Calculated properties

MS2 run on YAH (yttrium orthoaluminate) finished: unit-cell parameter a = 3.453 Å, c-axis lattice parameter = 11.353 Å [experimental value: a = 3.68, c = 10.52 Å (diffraction)]